r2SCAN+rVV10 predicts that Cl3GeK [P2_12_12_1] has a volume of 27.2 Å³/atom.
r2SCAN+rVV10 gives KMn2PTe [I4mm] a volume of 24.8 Å³/atom.
r2SCAN+rVV10 predicts that Br2ClCsGe [Cm] has a volume of 33.8 Å³/atom.
r2SCAN gives LaB2 [P6/mmm] a volume of 13.8 Å³/atom.
r2SCAN predicts that the sodium copper oxide Na5Cu3O6 [C2] has a volume of 13.6 Å³/atom.
r2SCAN+rVV10 gives BrNTh [P4/nmm] (no spin) a volume of 21.2 Å³/atom.
r2SCAN gives the scandium manganese iron silicide ScMnFe4Si4 [Pmc2_1] a volume of 12.7 Å³/atom.
As measured, RbAuSe (Cmcm) has a volume of 31.76 Å³/atom (diffraction). HSEsol predicts that the rubidium gold selenide RbAuSe [Cmcm] has a volume of 32.2 Å³/atom.
r2SCAN+U predicts that Li8Ni15Sn4O27 [P1] has a volume of 9.5 Å³/atom.
r2SCAN predicts that the lithium vanadium hydride Li2VH4 [Pbam] has a volume of 8.3 Å³/atom.
When NiSSb (P213) is measured, the volume is 17.41 Å³/atom (diffraction). PBE gives NiSSb [P2_13] a volume of 17.6 Å³/atom.
In experiments on O7P2Zr (Pbca), the volume is 14.01 Å³/atom (diffraction). r2SCAN predicts that O7P2Zr [Pnnm] has a volume of 15.7 Å³/atom.